DFT results

When Al7Ag (No. 65) is calculated with r²SCAN, the a is 5.665 Å, the b lattice parameter is 8.041 Å, the c-axis length is 5.665 Å, the density ρ is 3.819 g/cm³ and the average nearest-neighbour interatomic distance is 2.818 Å. When AgSnSb2 (Cmmm) is calculated with LDA, the Fermi-surface average of vF is 8.607 10⁵ m/s. When Mg2LaZn3 (P6/mmm) is calculated with r²SCAN, the formation energy from the elements is -0.2 eV per atom. When α-quartz SiO2 (P3221) (+1.5% uniaxial strain along [0001]) is calculated with GAM, the calculated Eg^dir is 6.023 eV. When unstrained SiO2 (P42/mnm) is measured, the optical gap is 8.75 eV (single crystal, 290 K, optical absorption threshold). When Pt3PdNb2Ti6 (No. 107) is calculated with r²SCAN, the formation energy from the elements is -0.6 eV per atom. We ran HSE06 on HgZn4O5 (No. 87) (remark: doubtful) and found that its calculated bandgap is 0.8 eV. We ran EAM (force field) on Cu2TiPt (No. 65) (remark: doubtful: it relaxed to a cell whose proportions differ from the given one's by over 8%) and found that its GH is 46.25 GPa, its modulus of elasticity (Hill average) is 125.9 GPa, its ν (Hill average) is 0.361, its speed of sound (longitudinal, polycrystalline) is 4.311 km/s, its polycrystalline transverse sound velocity is 2.012 km/s and its elastic Debye temperature θD is 283.6 K. We ran PET-OMAD-S (machine-learned potential) on LiCaRuGa3 (R3m) (-1.5% biaxial strain in the (0001) plane) (remark: without LO-TO splitting) and found that its highest-frequency Γ mode without LO–TO splitting is 341 cm^-1.